{"formula": "β-Ag2Se", "xc": "r²SCAN", "formation energy per atom [eV atom⁻¹]": -0.13, "expt.": "formation enthalpy -43 kJ/mol (298 K, thermochemical tables)"}